- monoclinic C₂₁H₁₂OS₂ [P2/c, monoclinic]: BEEF-vdW volume per atom 11.8 Å3/atom; vs expt.: volume 10.89 Å³/atom (293 K, diffraction)
- orthorhombic ordered Ba₀.₅Sr₀.₅NiZnGe₂ [C222, orthorhombic], at 8 GPa: PET-OMAD-S (machine-learned potential) volume per atom 17.3 Å3/atom
- CrB-type YGe [Cmcm]: r²SCAN volume per atom 22.7 Å3/atom
- Pd6SbTe2 [I4mm], -1% biaxial strain in the (001) plane: r²SCAN volume per atom 19.0 Å3/atom